DFT results

| compound | symmetry | case | method | remark | result | experiment |
|---|---|---|---|---|---|---|
| ZnCdSSe | P3m1 | - | LDA | - | theoretical minimum direct band gap 0.325 eV | Cd0.5Zn0.5S0.5Se0.5 (wurtzite, P63mc): band gap = 2.45 eV (film, 300 K, optical transmission) |
| IrPtSi2 | P21/m | -2.4% biaxial strain in the (001) plane | PBE | - | d_max from Si to its first coordination shell 2.680 Å; strain perpendicular to the (001) plane 2.120 % | - |
| InAlO3 | Pm-3m | at 6 GPa | SevenNet-0 (machine-learned potential) | - | V/N 10.0 Å3/atom | - |
| 1T-SnSe2 | P-3m1 | +1% uniaxial strain parallel to [11-20] | LDA | doubtful: the gap is so narrow that the bands may be crossed or inverted | theoretical energy gap 0.09 eV | unstrained SnSe2 (CdI2 type (C6), P-3m1): band gap = 1.0 eV (indirect) |
| Pd | Fm-3m | - | PET-OMAD-S (machine-learned potential) | - | Voigt–Reuss–Hill shear modulus 32.35 GPa; Young's modulus (Voigt–Reuss–Hill average) 92.22 GPa; elastic stiffness constant C11 219.9 GPa; elastic stiffness constant C12 198.9 GPa; elastic stiffness constant C44 65.62 GPa | shear modulus = 48.3 GPa, Young's modulus = 123 GPa (polycrystal, conventional grain size), C11 = 224.5 GPa (single crystal), C12 = 173 GPa (single crystal, 298 K), C44 = 70.77 GPa (single crystal, 220 K) |
| GaIn3P4 | Pm | - | HSEsol | - | theoretical energy gap 1.23 eV | In0.75Ga0.25P (P63mc): band gap = 1.6 eV (nanostructure, 10 K, photoluminescence assigned to band-to-band emission) |
| W2ZnMgO8 | P2 | +2.4% uniaxial strain parallel to [001] | PBE | - | direction-averaged hole mass m_h (harmonic mean) 2.223 mₑ | - |
| CsBa2PI2 | P-6m2 | - | LDA | - | minimum optical phonon frequency ω_min at the Γ point (imaginary modes negative) 39.21 cm^-1 | - |